Q: What does HSE06@PBE give for a freestanding sheet of GaAl3In2Se4S2 (remark: doubtful)?
A: The E_vac − E_CBM is 3.64 eV.

Q: What does PBE give for VScC2 (R-3m, #166)?
A: The volume per atom is 10.5 Å^3/atom.

Q: What does optB88-vdW give for N substituting for S in GeSSe (P3m1) (1 in 9) (remark: doubtful: it includes the strain energy of another functional's geometry)?
A: The substitution energy is 2.40 eV.

Q: What does EAM (force field) give for a (111)-oriented gold surface (Im-3m, #229) (t_film = 12.4 Å)?
A: The γ_surf is 1.56 J m⁻².
In experiments on Au (fcc, Fm-3m), the mean surface energy is 1.4 J/m² (solid surface tension).

Q: What does PET-OMat-S (machine-learned potential) give for MgCdTeSe (I212121)?
A: The E_form is -0.79 eV/atom.

Q: What does r2SCAN+rVV10 give for a freestanding sheet of Mo2TeS3 (Cm, #8) (1-layer slab) (remark: doubtful)?
A: The VBM depth below vacuum is 5.22 eV.

Q: What does PBEsol give for the (001) surface of tetragonal scheelite BiVO4 (I41/a) (8.7 Å film)?
A: The E_vac − E_CBM is 5.27 eV.

Task: estimate the PBEsol result for AlGaNiPd (P4mm, #99).
Answer: electronic DOS in a window of about ±0.2 eV centered on the Fermi energy 0.367 states/eV per atom, mean magnitude of the group velocity on the Fermi surface 7.981 10⁵ m/s, G_Hill 52.94 GPa, Young's modulus E in the Hill approximation 144.0 GPa, C11 206.8 GPa and C12 150.4 GPa

Task: estimate the PET-OMAD-S (machine-learned potential) result for rhombohedral germanium(II) selenide (R3m, #160).
Answer: C44 39.90 GPa, Poisson's ratio (Voigt–Reuss–Hill average) 0.234, aggregate compressional wave velocity VP 3.620 km s⁻¹, transverse sound velocity vt of the polycrystalline aggregate 2.134 km s⁻¹ and θD from the mean sound velocity 251.2 K

Q: What does PBE give for Sb_Si (site 3 of 4) in silicon(IV) oxide (P1, #1) (sublattice concentration 1/8) (remark: doubtful)?
A: The substitution energy is 5.96 eV.

Q: What does PBEsol give for C_N (site 4 of 4) in MoTaN2 (P3m1, #156) (doped with 6.25% carbon) (remark: doubtful: the cells may differ in a second way, such as a distortion that only some of them made, so their differences needn't come from the stated change)?
A: The electronic DOS in a window of about ±0.4 eV centered on the Fermi energy is 0.312 states/eV per atom.

Q: What does GFN1-xTB (tight binding) give for Ni3CoSi4 (Pm, #6) (remark: doubtful: it relaxed to a cell whose proportions differ from the given one's by over 8%)?
A: The volume per atom is 13.3 Å^3/atom.

Task: estimate the PBEsol result for AlB2-type yttrium diboride.
Answer: electronic DOS in a window of about ±0.4 eV centered on the Fermi energy 0.345 states/eV per atom

Task: estimate the PET-OMAD-S (machine-learned potential) result for SnCs4GeI7Cl5 (P1, #1).
Answer: bulk modulus B 9 GPa

Q: What does PBEsol give for a thin film exposing the (11-20) face of strontium disilicide (~10 Å thick, outermost Sr replaced by La)?
A: The calculated energy band gap is 0.00 eV.

Task: estimate the PBE result for a (11-20)-oriented Li3Na3Sb2 surface (P3m1, #156) (t_film = 5.1 Å).
Answer: VBM depth below vacuum 2.46 eV

Task: estimate the PBE result for a (010)-oriented NiPtSi2 surface (Pmc21, #26) (t_film = 17.6 Å).
Answer: γ_surf 1.96 J m⁻²

Q: What does r2SCAN+rVV10 give for MoW3S8 (Cm, #8) (remark: doubtful: it includes the strain energy of another functional's geometry)?
A: The E_form is -0.99 eV/atom.

Task: estimate the PBE+D3 result for Ag_Mg (site 1 of 3) in Mg4H7F (Amm2, #38) (sublattice concentration 1/8) (remark: doubtful: it includes the strain energy of another functional's geometry).
Answer: substitution energy 3.35 eV

Q: What does PBEsol give for the (001) surface of NbIrSi (Pnma) (7.3 Å film)?
A: The workfunction is 4.52 eV.

Task: estimate the WC result for NiPtMn2 (I4/mmm) (remark: not the ground state; doubtful: it includes the strain energy of another functional's geometry).
Answer: formation energy referenced to the P4/mmm phases of NiMn and PtMn 11.82 meV per atom

Task: estimate the PET-OMat-S (machine-learned potential) result for a (100)-oriented TiYGe surface (P4/nmm, #129) (t_film = 10.0 Å).
Answer: γ_surf 1.46 J m⁻²

Task: estimate the PBEsol result for neutral Si_C in CSi3 (P-4m2, #115) (simulation box of 32 atoms).
Answer: electronic DOS in a window of about ±0.4 eV centered on the Fermi energy 0.131 states/eV per atom

Q: What does PBEsol give for the (010) surface of La2PtAu (Amm2) (5.9 Å film)?
A: The electronic DOS in a window of about ±0.2 eV centered on the Fermi energy is 0.761 states/eV per atom.

Task: estimate the PBEsol result for the (010) surface of CoNiGe2 (Pmc21) (5.9 Å film).
Answer: workfunction 4.42 eV

Q: What does PET-OMAD-S (machine-learned potential) give for a (11-20)-oriented AlGaInN3 surface (P3m1, #156) (t_film = 4.9 Å)?
A: The γ_surf is 1.71 J m⁻².

Q: What does HSEsol give for a (11-20)-oriented anti-CdCl2-type dicesium oxide surface (R-3m, #166) (t_film = 6.2 Å)?
A: The calculated minimum vertical band gap is 1.735 eV.
Experimentally, bulk Cs2O (R-3m) has a smallest direct gap of 2.2 eV (powder, 4.2 K, optical absorption).

Task: estimate the optB88-vdW result for Ge_Si in NiCoSi4 (P4/mmm, #123) (doped at 1 in 16, biaxially strained by -1% in the (001) plane) (remark: doubtful: it includes the strain energy of another functional's geometry).
Answer: substitution energy 0.79 eV

Q: What does PBE give for a (10-10) film of ZnTe (about 11 Å thick, with S for the outermost Te)?
A: The mean nearest-neighbor separation is 2.488 Å, the geometric thickness (center to center of the outermost atoms) is 8.149 Å and the substituent–host nearest-neighbor distance in the film is 2.247 Å.

Task: estimate the revPBE+D3(BJ) result for Cu2Ag2LiCl5 (Cm, #8) (remark: doubtful: it includes the strain energy of another functional's geometry).
Answer: E_form -0.63 eV/atom

Q: What does HSE06@PBE give for BiNaSe2 (R3m, #160)?
A: The calculated minimum vertical band gap is 2.090 eV.

Task: estimate the r2SCAN result for Sb_Si in Ir4SiGe3 (R3, #146) (sublattice concentration 1/4).
Answer: substitution energy 1.62 eV